First-principles data

Ca<sub>2</sub>MnGaO<sub>5</sub> (Cc, #9) was studied in PBE+U, where its maximum local spin moment equals 3.890 Bohr magnetons.
Within rSCAN, Li<sub>3</sub>Zn (I4/mmm, #139) is found to have an average DOS within approximately ±0.2 eV of the Fermi level of 0.364 states/eV per atom and a ⟨v<sub>F</sub>⟩ of 8.823 10⁵ m/s.
Within r2SCAN, ZrTiNbN<sub>3</sub> (Imm2, #44) is found to have an average DOS within approximately ±0.2 eV of the Fermi level of 0.388 states/eV per atom.
half-Heusler NbFeSb was studied in PBEsol (remark: without LO-TO splitting), where its top zone-centre optical mode equals 271 cm⁻¹.
Within PET-OMAD-S+D3(BJ) (machine-learned potential), ordered W<sub>0.5</sub>Mo<sub>0.5</sub>S<sub>2</sub> (P-6m2, #187) (+3% biaxial strain in the (0001) plane) is found to have a total energy per atom referenced to zero strain of 27.23 meV atom⁻¹ and an average in-plane normal stress (+ tensile, − compressive) of 8.417 GPa.
GaAl6BSb8 (P-42m) was studied in WC (remark: doubtful: the gap is so narrow that the bands may be crossed or inverted), where its calculated minimum direct energy gap equals 0.488 eV.
ordered Hf<sub>0.25</sub>Zr<sub>0.25</sub>Ti<sub>0.5</sub>Se<sub>2</sub> (P3m1, #156) (-1% biaxial strain in the (0001) plane) was studied in r²SCAN+D3(BJ), where its out-of-plane strain ε<sub>⊥</sub> for the (0001) orientation equals 0.530 %.
MgCo<sub>6</sub>Ge<sub>6</sub> (P6/mmm, #191) was studied in PBE, where its a-axis length equals 5.067 Å, its c equals 7.714 Å, its ρ equals 7.879 g/cm3 and its mean NN distance equals 2.448 Å. As measured, it has a = 5.071, c = 7.745 Å (diffraction).
BaCO<sub>3</sub> (R32, #155) was studied in LDA, where its formation energy per atom equals -2.5 eV/atom. Experiment gives BaCO3 (witherite, Pnma) a formation enthalpy of -1218.8 kJ/mol (298.15 K).
orthorhombic OsB<sub>2</sub> (at 8 GPa) was studied in SevenNet-0 (machine-learned potential), where its volume equals 9 Å³/atom. Measurements on OsB2 (Pmmn) at ambient pressure find a volume of 9.14 Å³/atom (diffraction).
ZrTi<sub>2</sub>VSi<sub>4</sub> (Pmm2, #25) was studied in PBE, where its lowest optical phonon frequency at Γ (imaginary shown as negative) equals 84.24 cm⁻¹.
Within SevenNet-0+D3(BJ) (machine-learned potential), ZrGeSi2O8 (Cmm2) (remark: without LO-TO splitting) is found to have a top zone-centre optical mode of 879 cm⁻¹.
AlBAs<sub>2</sub> (C2/m, #12) was studied in rev-vdW-DF2, where its volume equals 18 Å³/atom.
Within PBEsol, Nb<sub>4</sub>CrC<sub>2</sub>N<sub>3</sub> (P-6m2, #187) is found to have a ρ of 7.911 g/cm3, a mean NN distance of 2.166 Å, an a-axis length of 2.915 Å, a c of 13.97 Å and a mean distance between the chromium site and the 6 closest atoms of 2.077 Å.
ordered Mg<sub>0.5</sub>Hg<sub>0.5</sub>Cl<sub>2</sub> (P-4m2, #115) (at 2 GPa) was studied in B3LYP, where its calculated minimum direct energy gap equals 3.902 eV.
luzonite-type In3GaAs4 (P-43m) was studied in LDA, where its formation energy per atom equals -0.2 eV/atom.
TiVMn<sub>2</sub>B<sub>2</sub> (Fmm2, #42) was studied in SevenNet-l3i5 (machine-learned potential), where its volume equals 10 Å³/atom.
LiPtIn2 (Fm-3m) was studied in PBE, where its elastic stiffness coefficient c<sub>44</sub> equals 51.11 GPa, its Hill-averaged Poisson ratio equals 0.341, its polycrystalline longitudinal elastic wave velocity v<sub>l</sub> equals 3.522 km s⁻¹, its v<sub>t</sub> (polycrystal) equals 1.731 km s⁻¹ and its Debye characteristic temperature from elastic data equals 220.5 K.
ZnSnN<sub>2</sub> (R3m, #160) (-1% biaxial strain in the (0001) plane) was studied in PBEsol, where its total energy per atom referenced to zero strain equals 2.827 meV atom⁻¹ and its average in-plane normal stress (+ tensile, − compressive) equals -3.241 GPa.
Ti<sub>2</sub>NbN<sub>3</sub> (I4/mmm, #139) (-1.2% biaxial strain in the (001) plane) was studied in PBEsol, where its out-of-plane strain ε<sub>⊥</sub> for the (001) orientation equals 0.460 %.
Within r2SCAN, TaW (Cmmm, #65) is found to have a polycrystalline longitudinal elastic wave velocity v<sub>l</sub> of 4.436 km s⁻¹, a v<sub>t</sub> (polycrystal) of 2.050 km s⁻¹ and a Debye characteristic temperature from elastic data of 268.1 K.
BiSbSe<sub>2</sub>Te (R3m, #160) was studied in GLLB-SC, where its calculated minimum direct energy gap equals 0.841 eV. Experimentally, BiSbSe2Te (tetradymite solid solution, R-3m) has a band gap of 0.3 eV (77 K, scanning tunneling spectroscopy).
Within PBEsol, CuHg<sub>3</sub>S<sub>4</sub> (Pmm2, #25) (+2% biaxial strain in the (010) plane, other dimensions held) is found to have an average DOS within approximately ±0.2 eV of the Fermi level of 0.430 states/eV per atom, a total energy per atom referenced to zero strain of 7.480 meV atom⁻¹ and an average in-plane normal stress (+ tensile, − compressive) of 2.634 GPa.
Within MACE-MPA-0 (machine-learned potential), Pt (Fm-3m) is found to have an arithmetic mean of the Voigt and Reuss shear moduli of 49.09 GPa, a Young's modulus E in the Hill approximation of 138.2 GPa, an elastic stiffness coefficient c<sub>11</sub> of 292.8 GPa, an elastic stiffness coefficient c<sub>12</sub> of 228.8 GPa, an elastic stiffness coefficient c<sub>44</sub> of 65.45 GPa and a Hill-averaged Poisson ratio of 0.408. In experiments on it, the shear modulus is 62 GPa, the Young's modulus is 168 GPa (293 K), the C11 is 346.7 GPa (fcc, 298 K), the C12 is 250.7 GPa (single crystal, 300 K), the C44 is 76 GPa (fcc) and the Poisson's ratio is 0.39 (298 K, annealed).